DFT results

According to r2SCAN+U, iron trifluoride (FeF$_{3}$) [P6$_{3}$/mmc] has an elastic shear modulus of 54 GPa and an E of 140 GPa.
According to DFT (r2SCAN), WIn$_{3}$N$_{5}$ [P2$_{1}$] has a calculated E$_{g}$ (direct) of 0.97 eV.
At the r2SCAN+U level, SnAlSc$_{16}$Fe$_{3}$Cu$_{15}$O$_{38}$N [P3] (remark: the magnetic order is undecided) shows a net magnetic moment μ of 0.07 μB/atom.
At the r2SCAN+rVV10 level, SiAs$_{2}$Se$_{5}$ [P-1] shows a V/N of 27.1 Å3/atom.
At the DFT (r2SCAN) level, LiMn8Al3B8 [P2/m] shows a heat of formation of -0.35 eV/atom.
According to HSEsol, Cd$_{2}$BaP$_{2}$ [P-3m1] has a calculated E$_{g}$ (direct) of 1.52 eV, a calculated band gap with SOC of 1.47 eV, a volumetric mass density of 5.68 g/cm^3 and an energy above the convex hull of competing phases of -86 meV atom⁻¹. In the lab, Cd2BaP2 (P-3m1) shows a band gap of 1.46 eV (powder, photoluminescence).
At the DFT (r2SCAN) level, YNbF6 [R3] shows a heat of formation of -3.67 eV/atom.
According to PBEsol+DMFT at 600 K with a fixed double counting, paramagnetic, half-Heusler NiMnAs (double counting: fixed, kelvin: 600) has a charge gap of the paramagnetic DMFT solution of 0.0 eV, a largest PM-state long-lived site magnetic moment along one axis calculated with DMFT of 3.70 μ_B and a largest DMFT instantaneous on-site magnetic moment (z component) of 3.83 μ_B.
At the DFT (r2SCAN) level, Ga$_{2}$Sc$_{6}$B [Fm-3m] shows an elastic shear modulus of 55 GPa and an E of 132 GPa.
According to DFT (r2SCAN), SnBa$_{2}$O$_{3}$ [P-3] has a volumetric mass density of 5.82 g/cm^3, an energy above the convex hull of competing phases of 25 meV atom⁻¹ and an E$_{coh}$ per atom of 5.07 eV/atom.
According to DFT (r2SCAN), V$_{2}$Ta$_{4}$CaSr$_{6}$O$_{21}$ [C2] has a heat of formation of -3.22 eV/atom.
At the DFT (r2SCAN) level, B20 iron monogermanide(100) surface [P2$_{1}$3] shows a γ$_{surf}$ of 1.17 J/m².
According to G0W0 with the Bethe-Salpeter equation (from r2SCAN), RbBF4 [Pnma] has a calculated G0W0+BSE optical gap of 11.57 eV, a G0W0-BSE energy of the first direct exciton of 11.60 eV and a calculated exciton binding energy included in the optical gap of 1.88 eV.
At the DFT (r2SCAN) level, CdK$_{4}$Rb$_{2}$P$_{2}$Te [R-3m] shows a heat of formation of -0.68 eV/atom.
At the r2SCAN+rVV10 level, HfSbPS6 [P6_322, hexagonal] shows a volumetric mass density of 4.08 g/cm^3, an energy above the convex hull of competing phases of 218 meV atom⁻¹, an E$_{coh}$ per atom of 4.09 eV/atom and a N(E$_{F}$) of 0.32 per eV per atom.
At the HSE06, with r2SCAN's spin-orbit correction level, ordered Hg$_{0.4}$Cd$_{0.6}$Se$_{0.2}$S$_{0.8}$ [I-4m2] shows a calculated bandgap of the PV cell absorber of 1.01 eV.